BiK2S2SbSe2 (No. 8) by r²SCAN (remark: doubtful: it includes the strain energy of another functional's geometry) -> energy relative to the composition-weighted average of KBiSSe and KSbSSe in their Cm forms 2.417 meV atom⁻¹
Cd2Hg3STe4 (Cm) by PET-MAD-S 1.6 (machine-learned potential) -> lowest optical-branch frequency at the BZ center (negative for an imaginary mode) 17.79 1/cm
CuGeU (No. 187) by r²SCAN -> calculated band-gap energy 0.00 eV
Fe3Ni5 (No. 65) by r²SCAN -> mass density 8.688 g cm⁻³, ⟨d_NN⟩ 2.483 Å, unit-cell parameter a 7.067 Å, lattice parameter b 7.108 Å, lattice parameter c 3.508 Å, average distance from Fe to its 12 nearest neighbors 2.500 Å
tantalum(IV) selenide (No. 166), 2D form, 4 layers by optB88-vdW -> electron work function 4.98 eV [experiment: TaSe2 (P63/mmc): work function = 5.5 eV (film, 4 layers, in-situ ultraviolet photoemission)]
Al5Co (No. 140) by r²SCAN -> N(E) within ~0.4 eV of E_F 0.285 states/eV per atom
Ga2GeNa2S6 (No. 43), substitutional silicon on the germanium site, 1 in 4 by r²SCAN -> calculated maximum bandgap in the neighbourhood of the Fermi energy 3.297 eV, calculated highest occupied to lowest unoccupied eigenvalue gap 3.297 eV [experiment: undoped Ga2GeNa2S6 (orthorhombic, Fdd2): band gap = 3.29 eV]
BaGa2InZn (No. 44), (100) facet, 11.3 Å film by mBEEF (remark: doubtful: it includes the strain energy of another functional's geometry) -> surface energy γ 0.68 J/m2
O8TiZr3 (No. 71) by LDA -> volume per atom 11.9 Å³/atom
AlCuPt2 (No. 123), substitutional gold on the copper site, 1 in 8 by LDA (VWN) -> N(E) within ~0.4 eV of E_F 0.212 states/eV per atom
Ba2BiCa2OP (No. 107), neutral vacancy on the barium sublattice (14-fold site), 35-atom cell by DD-r2SCANH -> calculated maximum bandgap in the neighbourhood of the Fermi energy 0.903 eV, highest spin magnetic moment among all atomic sites 0.173 μ_B
AgVO3 (Im-3) by PBEsol (remark: doubtful: the average over energy may be far from the value at the Fermi level itself, and can even change the other way) -> N(E) within ~0.4 eV of E_F 0.370 states/eV per atom
AlSn5Ge8Te14 (Cm), far pair by HSE06 -> calculated highest occupied to lowest unoccupied eigenvalue gap 0.000 eV
trichromium dicarbide (No. 167), (0001) facet, 6.8 Å film by MACE-MPA-0 (machine-learned potential) -> surface energy γ 3.07 J/m2
CaYO2Cl (C2/m), S substituting for Cl, 1 in 6 by r2SCAN+D3(BJ)-ATM (remark: doubtful: it includes the strain energy of another functional's geometry) -> substitution energy E_sub 3.15 eV
ZrPt4Pd (Cmcm) by r²SCAN -> unit-cell parameter a 3.951 Å, lattice parameter b 11.96 Å, lattice parameter c 8.076 Å, mass density 17.02 g cm⁻³, ⟨d_NN⟩ 2.794 Å, minimum atomic pair distance r_min 2.783 Å
In3GaAl3N7 (R3m), neutral In interstitial, 42-atom cell by r2SCAN+rVV10 -> calculated maximum bandgap in the neighbourhood of the Fermi energy 0.257 eV, calculated highest occupied to lowest unoccupied eigenvalue gap 0.000 eV
AlCuSTe (No. 9), (010) facet, 11.9 Å film by HSE03 -> calculated band-gap energy 1.93 eV
Al8W3 (No. 12), (100) facet, 13.4 Å film by HSE06 -> N(E) within ~0.2 eV of E_F 0.332 states/eV per atom
MoRuAl4 (Cmmm), (010) surface, 4.2 Å film by vdW-DF-cx -> N(E) within ~0.2 eV of E_F 0.164 states/eV per atom
LaSeTeTl (No. 160) by r²SCAN -> calculated maximum bandgap in the neighbourhood of the Fermi energy 1.690 eV, calculated highest occupied to lowest unoccupied eigenvalue gap 1.690 eV
Ta5Mo4Pt (P4/mmm), (110) surface, 9.1 Å film by EAM (force field) -> surface energy γ 2.12 J/m2
Sr2PdAg (P4/mmm) by PET-OMAD-S (machine-learned potential) -> volume per atom 26.3 Å³/atom
TaNi2Al3 (P4/mmm) by HISS+SOC -> N(E) within ~0.2 eV of E_F 0.257 states/eV per atom